Calculated properties

* 3R-silver indium oxide: LAK a 3.332 Å, c-axis lattice parameter 19.183 Å [lab value: a = 3.277, c = 18.887 Å (3-layer polytype, powder XRD)]
* LuN (lutetium mononitride) (Fm$\bar{3}$m): DFT (r2SCAN) a 4.753 Å [lab value: a = 4.766 Å (diffraction)]
* CrSi (chromium monosilicide) (P2$_1$3): vdW-DF-cx a 4.563 Å [lab value: a = 4.607 Å (cubic T^4_1, powder, XRD)]
* Ba1 Mn2 Sb2 (I4/mmm): r²SCAN+D3 (remark: D3 may have made this false) a 4.386 Å, c-axis lattice parameter 14.247 Å [lab value: a = 4.39, c = 14.28 Å (single crystal, 6 K, single-crystal neutron diffraction)]
* GdPd (Cmcm): rVV10 a 3.802 Å, b-axis length 10.812 Å, c-axis lattice parameter 4.581 Å [lab value: a = 3.736, b = 10.55, c = 4.548 Å (diffraction, on the paper's own axes)]
* rock-salt niobium monocarbide: SCAN a 4.474 Å [lab value: a = 4.47 Å (fcc, 298 K)]
* perovskite gadolinium scandate: DFT (r2SCAN) a 5.769 Å, b-axis length 7.961 Å, c-axis lattice parameter 5.499 Å [lab value: a = 5.745, b = 7.931, c = 5.481 Å (orthorhombic perovskite, Pnma setting, powder X-ray diffraction, on the paper's own axes)]
* SrMgF$_4$ (strontium magnesium fluoride) (P2$_1$): DFT (r2SCAN) a 7.473 Å, b-axis length 16.888 Å, c-axis lattice parameter 7.801 Å, lattice angle β 105.00 degrees
* L12 Mn$_3$Ir: r²SCAN+D3 a 3.798 Å [lab value: a = 3.77 Å]
* rutile GeO2 (P42/mnm): BEEF-vdW a 4.493 Å, c-axis lattice parameter 2.910 Å [lab value: a = 4.403, c = 2.865 Å (rutile)]
* Cs$_2$CuCl$_4$ (cesium tetrachlorocuprate(II)) (Pnma): optB88-vdW a 9.721 Å, b-axis length 7.520 Å, c-axis lattice parameter 12.242 Å [lab value: a = 9.719, b = 7.658, c = 12.358 Å (diffraction, on the paper's own axes)]
* CePt2 (Fd-3m): r²SCAN+D4 a 7.737 Å [lab value: a = 7.73 Å (polycrystal, X-ray diffraction)]
* spinel ZnFe2O4 (Fd-3m): revPBE a 8.564 Å [lab value: a = 8.43 Å (franklinite, spinel)]
* 1T-tin(IV) selenide: DFT (PBE) a 3.871 Å [lab value: a = 3.81, c = 6.133 Å (hexagonal layered, powder X-ray diffraction)]
* CrP4 (C2/c): B3LYP a 5.262 Å, b-axis length 11.062 Å, c-axis lattice parameter 6.167 Å, lattice angle β 112.16 degrees [lab value: a = 5.191, b = 10.76, c = 5.771 Å (on the paper's own axes)]
* As2 K3 S8 Sm1 (C2/c): r²SCAN+D3 a 10.348 Å, b-axis length 18.595 Å, c-axis lattice parameter 8.740 Å, lattice angle β 116.44 degrees
* titanium tin carbide MAX phase: DFT (LDA) a 3.113 Å, c-axis lattice parameter 13.509 Å [lab value: a = 3.163, c = 13.675 Å]
* beta-thorium disilicide: DFT (PBEsol) a 4.092 Å, c-axis lattice parameter 4.119 Å [lab value: a = 4.136, c = 4.126 Å (AlB2 type, low-temperature form)]
* In1 Na1 O6 Te2 (Pbca): r²SCAN+D4 a 8.251 Å, b-axis length 13.580 Å, c-axis lattice parameter 10.638 Å [lab value: a = 8.265, b = 13.568, c = 10.673 Å (298 K, diffraction, on the paper's own axes)]
* Tb3Fe5O12 (Ia-3d): revTPSS a 12.366 Å [lab value: a = 12.436 Å (garnet, 298 K)]
* spinel-type potassium tetracyanocadmate: revTPSS a 13.054 Å [lab value: a = 12.87 Å (H1_1 (spinel type), diffraction)]
* rock-salt calcium selenide: r²SCAN-L a 5.910 Å [lab value: a = 5.92 Å (cF8)]
* matlockite-type strontium chlorofluoride: SCAN a 4.097 Å, c-axis lattice parameter 6.936 Å [lab value: a = 4.126, c = 6.958 Å]
* anglesite (lead(II) sulfate) (Pnma): BLYP a 8.707 Å, b-axis length 5.672 Å, c-axis lattice parameter 7.281 Å [lab value: a = 8.48 Å (synchrotron powder XRD, on the paper's own axes)]